{"compound": "Na2O", "space_group": "#136", "method": "DFT (LDA)", "average volume per atom [A^3/atom]": 15.5, "measured": "Na2O (Fm-3m): volume 14.25 Å³/atom (diffraction)"}